rigid-ion Morse (force field) gives NiAs-type BaO (P63/mmc) (-1% biaxial strain in the (10-10) plane) a volume of 20.7 A^3/atom.
LAK gives hexagonal Pd2Ge ((0001)-plane biaxial strain: -3%) a volume of 15.9 A^3/atom.
DFT-r2SCAN predicts that Mo2Si (I4/mmm) has a volume of 14.4 A^3/atom.
rVV10 predicts that 1T-TaS2 has a volume of 19.9 A^3/atom. In experiments on TaS2 (Fmm2), the volume is 35.06 Å³/atom (diffraction).
r²SCAN+rVV10 predicts that SrIrFeB2 (I-4m2) has a volume of 15.2 A^3/atom.
HSE06+D3(BJ) predicts that Zr3SSe5 (P3m1, #156) (at 4 gigapascals) has a volume of 21.7 A^3/atom.
DFT-r2SCAN predicts that NaAg2InCl6 (R3) (-1.5% biaxial strain in the (0001) plane) has a volume of 24.0 A^3/atom.
PET-OMAD-S (machine-learned potential) gives Sr2SSe (R3m, #160) a volume of 28.3 A^3/atom.
PET-OMat-S (machine-learned potential) predicts that KInCl2 (R-3m, #166) has a volume of 42.7 A^3/atom.
DFT-r2SCAN predicts that Mg2HgZn5S8 (P3m1) has a volume of 21.1 A^3/atom.
DFT-r2SCAN gives La5Ag (P4/mmm, #123) ((110)-plane biaxial strain: +2%) a volume of 34.1 A^3/atom.
DFT (LDA) gives VTi3 (Fm-3m, #225) a volume of 14.9 A^3/atom.